Simulation summary

* melonite (NiTe₂), point defect Mn_Ni, substituted fraction x = 1/9: PBEsol D(E) averaged from about 0.4 eV below to about 0.4 eV above EF 0.553 states/eV per atom, spin polarisation in the vicinity of the Fermi level -5.64 %, total spin moment per cell 2.878 μB, largest atomic spin magnetic moment 2.793 μB
* geikielite (MgTiO₃), (0001) face, t_film = 4.6 Å: BLYP electron affinity 1.41 eV
* Hf3ZrTi2N6 (C2/m): SevenNet-0 (machine-learned potential) compression modulus 290 GPa
* TaWSe4 (C2/m), sheet, 2 layers: LDA D(E) averaged from about 0.2 eV below to about 0.2 eV above EF 0.548 states/eV per atom
* Bi1 Sb1 Se3(010) (Cc), t_film = 7.5 Å: rSCAN (remark: doubtful: it includes the strain energy of another functional's geometry) surface energy σ 0.05 J/m²
* In2SeS (P-3m1), sheet, 3 layers: HSE06 (remark: doubtful) electron affinity 4.58 eV
* AlB2-type TiB2 (P6/mmm), (11-20) surface, 7.5 Å film: LDA (remark: doubtful: it includes the strain energy of another functional's geometry) surface energy σ 4.75 J/m²
* Ge1 O7 Si1 Y2 (Cm), point defect N_O (site 5 of 5), substituted fraction x = 1/21: HSE06@PBE calculated highest occupied to lowest unoccupied eigenvalue gap 3.001 eV, total spin moment per cell 1 μB, largest atomic spin magnetic moment 0.279 μB
* I2 Pb1(001) (P4₂/mnm), t_film = 4.7 Å: PBEsol surface energy σ 0.13 J/m²
* Li2TaNbO6 (R3), neutral Nb-on-Li antisite (site 2 of 2), 40-atom cell, from the pure elements: PBEsol defect formation enthalpy ΔHf 2.79 eV
* coesite (SiO₂): PBEsol+D3(BJ) calculated widest gap in the density of states around EF 5.647 eV, calculated highest occupied to lowest unoccupied eigenvalue gap 5.647 eV; vs lab value: SiO2 (phase not stated): band gap 9.0 eV (indirect)
* Mo1 Se4 Te4 W3 (P3m1), point defect V_W⁰ (next to 6 Se), 36-site supercell: r2SCAN (remark: doubtful: the moment doesn't fit the electron count, so bands are partly filled on this k-mesh) calculated highest occupied to lowest unoccupied eigenvalue gap 0.000 eV
* ordered CeSi₀.₅Ge₀.₅ (Pmn2₁): LDA E_form -0.60 eV per atom
* N1 Nb1(110) (I4₁md), t_film = 5.1 Å: HSE06 VBM depth below vacuum 3.10 eV
* Al4 O8 Si1 (C2/m), point defect V_O⁰ (next to 4 Al), 26-atom host supercell, chemical potentials taken from the elemental phases: PBE defect formation enthalpy ΔHf 6.59 eV
* ordered Zr₀.₅Ti₀.₅Si (Pmc2₁): SevenNet-l3i5 (machine-learned potential) lowest Γ-point phonon frequency excluding acoustic modes (imaginary reported as negative) 134.5 1/cm
* Rh2 S3(0001) (R3̄c), t_film = 7.9 Å: HSEsol calculated direct gap Eg,dir 1.129 eV; vs lab value: bulk Rh2 S3 (Pbcn): band gap 0.8 eV (300 K, thermal activation)
* Te11Se (C2), (001) surface, 17.7 Å film: revPBE (remark: doubtful: it includes the strain energy of another functional's geometry) surface energy σ 0.38 J/m²
* Bi1 Sb1 Se2 Te1 (R3m): GLLB-SC mh* (harmonic average over directions) 0.151 m0
* α-WO₃(100) (P4/ncc), t_film = 13.1 Å: HSE06 calculated band gap Eg 2.32 eV; vs lab value: bulk WO3 (phase not stated): band gap 2.7 eV (indirect, approximate)
* Cd1 Mg2 O4 Zn1 (P3m1), point defect V_Mg⁰ (site 2 of 2), 32-site supercell: PBEsol total spin moment per cell 2 μB, largest atomic spin magnetic moment 0.293 μB
* Cs2Pb2I3ClBr2 (Fmmm): PBEsol E_form -1.31 eV per atom
* RbKBrI (P4/mmm), neutral Br vacancy, 32-atom cell, from the pure elements: PBE defect formation enthalpy ΔHf 4.03 eV
* Mo1 Se2 Te2 W1 (P3m1), point defect S_Se (site 1 of 4), substituted fraction x = 1/12: PBE0@PBE calculated widest gap in the density of states around EF 1.702 eV, calculated highest occupied to lowest unoccupied eigenvalue gap 1.702 eV